Computed values

Task: estimate the r2SCAN+D3(BJ) result for HfZrTi2S4Se4 [C2/m].
Answer: unit-cell parameter a 11.94 Å, unit-cell edge length b 7.183 Å, lattice constant c 8.573 Å, density 5.036 g/cm3, mean NN distance 2.504 Å and lattice angle β of the conventional cell 133.4 deg

Task: estimate the r²SCAN result for Ni3Cu3Ga2 [Pmmm] (under biaxial strain of +1.5% in the (010) plane).
Answer: unit-cell parameter a 3.669 Å, unit-cell edge length b 3.613 Å, lattice constant c 7.024 Å, density 9.028 g/cm3, mean NN distance 2.506 Å and min. Cu–1NN distance 2.509 Å

Q: What does r²SCAN give for Cd8Mg2SeSTe8 [P1] (pressure: 3 GPa)?
A: The unit-cell parameter a is 7.707 Å, the unit-cell edge length b is 8.933 Å, the lattice constant c is 9.888 Å, the density is 5.557 g/cm3, the mean NN distance is 2.659 Å and the min. Se–1NN distance is 2.512 Å.

Task: estimate the rVV10 result for Cr2OTeBr2 [Pmmn] (pressure: 1 GPa).
Answer: unit-cell parameter a 3.360 Å, unit-cell edge length b 5.348 Å, lattice constant c 14.63 Å, density 5.147 g/cm3 and mean NN distance 2.366 Å

Q: What does PBEsol give for NaLi2AcP2 [P-3m1]?
A: The unit-cell parameter a is 4.368 Å, the lattice constant c is 7.176 Å, the density is 4.564 g/cm3 and the mean NN distance is 2.718 Å.

Task: estimate the PBEsol result for Ti8CoPd3 [P4/mmm].
Answer: unit-cell parameter a 3.032 Å, lattice constant c 19.68 Å, density 6.986 g/cm3 and mean NN distance 2.675 Å

Task: estimate the r²SCAN result for Sn2Ge2SSe3 [I4/mmm].
Answer: unit-cell parameter a 5.771 Å, lattice constant c 11.59 Å, density 5.606 g/cm3, mean NN distance 2.861 Å, min. S–1NN distance 2.819 Å and largest S–ligand distance in the first coordination shell 2.886 Å

Q: What does r2SCAN+D3(BJ) give for C16H30Si2 [P-1] (remark: doubtful: two programs disagree under rVV10)?
A: The unit-cell parameter a is 6.209 Å and the lattice constant c is 8.815 Å.
Experiment gives it a = 6.363, b = 8.963, c = 9.157 Å (single crystal, 178 K, single-crystal X-ray diffraction, on the paper's own axes).

Q: What does r²SCAN give for RuPt3 [P4/nmm]?
A: The unit-cell parameter a is 2.737 Å, the lattice constant c is 15.89 Å, the density is 19.14 g/cm3, the mean NN distance is 2.704 Å, the min. Ru–1NN distance is 2.602 Å and the largest Ru–ligand distance in the first coordination shell is 2.764 Å.

Task: estimate the HSE06 result for RbFeO6I [P312] (pressure: 10 GPa) (remark: doubtful: two programs disagree under PBEsol).
Answer: unit-cell parameter a 4.914 Å and lattice constant c 5.788 Å

Q: What does r²SCAN give for Ga3B3As4Sb2 [P3m1] (-1.2% biaxial strain in the (0001) plane)?
A: The unit-cell parameter a is 3.766 Å, the lattice constant c is 19.02 Å, the density is 5.576 g/cm3, the mean NN distance is 2.274 Å, the min. Sb–1NN distance is 2.280 Å and the largest Sb–ligand distance in the first coordination shell is 2.492 Å.

Q: What does PBEsol give for Ir2Ni [Cmcm]?
A: The unit-cell parameter a is 3.691 Å, the unit-cell edge length b is 11.31 Å, the lattice constant c is 3.722 Å, the density is 18.95 g/cm3 and the mean NN distance is 2.619 Å.

Task: estimate the PBEsol result for RhCo3 [P-6m2].
Answer: unit-cell parameter a 2.553 Å, lattice constant c 8.072 Å, density 10.19 g/cm3, mean NN distance 2.460 Å, min. Rh–1NN distance 2.553 Å and largest Rh–ligand distance in the first coordination shell 2.570 Å

Q: What does HSE06 give for Li2O [Pnma] (-1.5% uniaxial strain along [001])?
A: The unit-cell parameter a is 5.061 Å, the unit-cell edge length b is 3.091 Å, the lattice constant c is 5.727 Å, the density is 2.215 g/cm3, the mean NN distance is 1.927 Å and the min. O–1NN distance is 1.925 Å.
Measurements on unstrained Li2O (cubic, Fm-3m) find a density of 2.02 g/cm³ (298 K).

Q: What does HSE06 give for InGaWO6 [P-31c]?
A: The unit-cell parameter a is 5.064 Å, the lattice constant c is 9.246 Å, the density is 7.511 g/cm3, the mean NN distance is 1.953 Å, the min. W–1NN distance is 1.915 Å and the largest W–ligand distance in the first coordination shell is 1.915 Å.

Q: What does HSE06 give for Ba2Cu2Cd2Te5 [P1] (pressure: 1.5 GPa)?
A: The unit-cell parameter a is 7.744 Å, the unit-cell edge length b is 9.150 Å, the lattice constant c is 10.90 Å, the density is 6.204 g/cm3, the mean NN distance is 2.794 Å and the min. Cd–1NN distance is 2.757 Å.

Q: What does r²SCAN give for Al4SiO8 [C2/m]?
A: The unit-cell parameter a is 11.77 Å, the unit-cell edge length b is 2.855 Å, the lattice constant c is 9.033 Å, the density is 3.551 g/cm3, the mean NN distance is 1.762 Å and the lattice angle β of the conventional cell is 125.5 deg.
When Al4SiO8 (2:1 mullite, Pbam) is measured, the density is 3.125 g/cm³ (298 K, X-ray diffraction).

Q: What does HSE06+D3 give for Zr2SnS6 [P-3m1] (under biaxial strain of -2.4% in the (0001) plane)?
A: The unit-cell parameter a is 3.569 Å, the lattice constant c is 18.28 Å, the density is 4.064 g/cm3, the mean NN distance is 2.536 Å, the min. S–1NN distance is 2.536 Å and the largest S–ligand distance in the first coordination shell is 2.537 Å.

Task: estimate the r²SCAN result for TiCoSi [Pnma] (-1% strain applied along the [100] axis).
Answer: unit-cell parameter a 6.038 Å, unit-cell edge length b 3.702 Å, lattice constant c 6.838 Å, density 5.862 g/cm3, mean NN distance 2.378 Å and min. Ti–1NN distance 2.597 Å
In experiments on TiCoSi (Pnma), a = 6.1 Å (powder, Guinier X-ray diffraction, on the paper's own axes).

Task: estimate the r²SCAN result for V4WC4N [R-3m].
Answer: unit-cell parameter a 2.957 Å, lattice constant c 36.38 Å, density 8.133 g/cm3 and mean NN distance 2.079 Å

Task: estimate the HSE06 result for CsTaAs2O8 [C2/m] (under biaxial strain of -1% in the (010) plane).
Answer: unit-cell parameter a 8.878 Å, unit-cell edge length b 5.477 Å, lattice constant c 9.049 Å, density 4.473 g/cm3, mean NN distance 1.818 Å and min. As–1NN distance 1.630 Å

Q: What does PBEsol give for Y3NiAl3Ge2 [P-62m]?
A: The unit-cell parameter a is 6.879 Å, the lattice constant c is 4.129 Å, the density is 5.413 g/cm3 and the mean NN distance is 2.685 Å.
In experiments on it, a = 6.948, c = 4.157 Å (ordered Fe2P-type variant).

Q: What does r²SCAN give for YScGaN3 [Imm2]?
A: The unit-cell parameter a is 3.209 Å, the unit-cell edge length b is 4.694 Å, the lattice constant c is 9.554 Å, the density is 5.668 g/cm3 and the mean NN distance is 2.202 Å.

Q: What does r2SCAN+D3(BJ) give for Bi3S4 [R-3m]?
A: The unit-cell parameter a is 4.188 Å, the lattice constant c is 36.15 Å, the density is 6.851 g/cm3, the mean NN distance is 2.781 Å, the min. Bi–1NN distance is 2.723 Å and the largest Bi–ligand distance in the first coordination shell is 2.858 Å.

Q: What does r2SCAN+D3(BJ) give for S [C2/m] (at 2 GPa)?
A: The unit-cell parameter a is 10.22 Å, the unit-cell edge length b is 7.190 Å, the lattice constant c is 5.095 Å, the density is 2.490 g/cm3, the mean NN distance is 1.870 Å and the min. S–1NN distance is 1.868 Å.
When S (S8 molecular solid, Fddd) at ambient pressure is measured, the density is 2.07 g/cm³ (298 K).

Q: What does HSE06+D3 give for C4H6I2N2Zn [Cmcm] (pressure: 4 GPa)?
A: The unit-cell parameter a is 8.020 Å, the unit-cell edge length b is 10.26 Å, the lattice constant c is 10.05 Å, the density is 3.224 g/cm3, the mean NN distance is 1.350 Å and the min. N–1NN distance is 1.147 Å.
Measurements on C4H6I2N2Zn (Cmcm) find a = 8.705, b = 11.391, c = 10.512 Å (220 K, diffraction, on the paper's own axes).

Task: estimate the r²SCAN result for Ta2Se3 [P21/m] (under biaxial strain of -1.5% in the (100) plane).
Answer: unit-cell parameter a 6.660 Å, unit-cell edge length b 3.374 Å, lattice constant c 9.131 Å, density 9.987 g/cm3, mean NN distance 2.568 Å and min. Se–1NN distance 2.515 Å
As measured, Ta2Se3 (P21/m) has a = 6.495, b = 3.408, c = 9.206 Å (cell quoted from ICSD 42982, on the paper's own axes). As measured, unstrained Ta2Se3 (Mo2S3 type, P21/m) has a density of 10.04 g/cm³ (X-ray density, X-ray diffraction).

Q: What does r²SCAN give for Cr2Ru5Rh5 [Pmmm]?
A: The unit-cell parameter a is 3.766 Å, the unit-cell edge length b is 3.802 Å, the lattice constant c is 11.15 Å, the density is 11.69 g/cm3 and the mean NN distance is 2.609 Å.

Task: estimate the r²SCAN result for Ag2Cr2SnS6 [C2/m] (C2/m ordering, 33% unlike pairs).
Answer: unit-cell parameter a 6.207 Å and unit-cell edge length b 10.77 Å

Task: estimate the r²SCAN result for Ti2Rh [I4/mmm] (-3% strain applied along the [001] axis).
Answer: unit-cell parameter a 3.076 Å, lattice constant c 9.516 Å, density 7.325 g/cm3, mean NN distance 2.666 Å, min. Rh–1NN distance 2.666 Å and largest Rh–ligand distance in the first coordination shell 2.666 Å
In the lab, unstrained Ti2Rh (MoSi2 type, I4/mmm) shows a = 3.078, c = 9.882 Å. In the lab, unstrained Ti2Rh (phase not stated) shows a density of 6.76 g/cm³.

Q: What does r²SCAN give for V6MnCo [Cmmm]?
A: The unit-cell parameter a is 5.806 Å, the unit-cell edge length b is 17.41 Å, the lattice constant c is 5.806 Å, the density is 7.120 g/cm3, the mean NN distance is 2.504 Å and the min. Co–1NN distance is 2.520 Å.

Task: estimate the rVV10 result for C6H9N3S2 [P21] (under biaxial strain of +3% in the (001) plane).
Answer: unit-cell parameter a 6.242 Å, unit-cell edge length b 7.634 Å, lattice constant c 10.26 Å, density 1.273 g/cm3, mean NN distance 1.186 Å and min. C–1NN distance 1.084 Å